DFT results

* cubic InBF$_4$ (indium(I) tetrafluoroborate) in P2$_1$3: r²SCAN magnetic moment per atom 0.00 μB per atom
* orthorhombic CaSi$_2$B$_2$O$_8$ in Pnma: HSE06 calculated energy gap 7.68 eV
* antifluorite lithium sulfide: HSE06 calculated direct gap E$_g$^dir 5.42 eV
* PbNb2O6 in C2/c: r²SCAN (remark: without LO-TO splitting) highest-frequency Γ mode without LO–TO splitting 886 1/cm
* cubic lithium iridium sulfide (LiIrS$_2$) in Fd$\bar{3}$m: r²SCAN average volume per atom 16.2 Å3/atom
* rhombohedral CsClF$_2$ in R$\bar{3}$m: r²SCAN r2SCAN electronic dielectric constant 1.98
* tetragonal BiAuBaLiAs in P4/nmm: r²SCAN ρ(300 K) 39.3 micro-ohm cm
* tetragonal lithium palladium copper hydride (LiPd$_2$CuH) in P4/mmm: PBEsol ρ(300 K) 8.1 micro-ohm cm
* tetragonal vanadium molybdenum phosphide (VMo$_2$P) in I$\bar{4}$2m: r²SCAN minimum plasma energy ħω_p over all directions 2.16 eV, ħω_p (largest principal component) 2.32 eV, resistivity × mean free path (ρλ) 26.1 10⁻¹⁶ Ω m², ρ$_{0λ}$ along the optimal transport axis 24.9 10⁻¹⁶ Ω m², product of bulk resistivity and mean free path along the least favourable axis 26.7 10⁻¹⁶ Ω m², rms Fermi velocity 2.34 10⁵ m/s
* orthorhombic sodium zinc bromide (Na$_2$ZnBr$_4$) in Pmn2$_1$: PBEsol formation energy -1.23 eV per atom
* orthorhombic AlO(OH) (aluminum oxyhydroxide) in Pmn2$_1$: DD-r²SCANH offset of the lowest direct gap above the band gap computed with DD-r²SCANH 0.00 eV
* trigonal potassium silver sulfide (KAg$_3$S$_2$) in P$\bar{3}$m1: r²SCAN calculated energy gap 2.02 eV
* triclinic In$_2$BF$_5$ in P$\bar{1}$: G0W0 with the Bethe-Salpeter equation (from r²SCAN) lowest G₀W₀-BSE excitation energy at Q = 0 4.29 eV, calculated excitonic binding energy entering the optical bandgap 0.78 eV
* tetragonal lithium molybdenum sulfide (LiMo$_2$S$_4$) in I4$_1$22, wavelength: 633, thickness: 10: r²SCAN ⟨σ$_{abs}$⟩/V over the 400–700 nm band for a small sphere in H₂O 10.8 μm² per μm³, ⟨σ$_{abs}$⟩/V over the 700–1350 nm band for a small sphere in H₂O 4.8 μm² per μm³, average interband ε$_2$ from 800 to 2500 nm 6.7
* tetragonal intermetallic KTl$_4$ in I4/mmm: r²SCAN ρ 8.18 g/cc, ΔE vs. competing phases 20 meV/atom, atomisation energy per atom 1.93 eV per atom, DOS at E$_F$ 0.40 per eV per atom
* orthorhombic SnTlSeCl in Pmmn: HSE06 calculated direct gap E$_g$^dir 1.31 eV
* tetragonal lithium calcium hafnium fluoride (Li$_2$CaHfF$_8$) in I$\bar{4}$: r²SCAN average volume per atom 11.3 Å3/atom [experiment: volume 11.43 Å³/atom (diffraction)]
* KBiP2S6 in Pc: r²SCAN+rVV10 formation energy -0.61 eV per atom
* trigonal lead thorium iodide (PbThI$_6$) in P$\bar{3}$1c: r²SCAN+rVV10 ρ 5.62 g/cc, ΔE vs. competing phases 39 meV/atom, atomisation energy per atom 3.39 eV per atom
* orthorhombic lithium lutetium telluride (LiLu$_2$Te$_3$) in Immm: r²SCAN+rVV10 magnetic moment per atom 0.00 μB per atom
* YbThC2H2 in Cm: r²SCAN magnetic moment per atom 0.00 μB per atom
* monoclinic MoO$_2$F$_2$ (molybdenum difluoride dioxide) in Cc: r²SCAN average volume per atom 15.3 Å3/atom
* rhombohedral KGeH$_3$ (potassium germyl) in R3m: r²SCAN magnetic moment per atom 0.00 μB per atom
* tetragonal intermetallic TiCuZn$_2$ in P4/mmm: r²SCAN+rVV10 average volume per atom 14.1 Å3/atom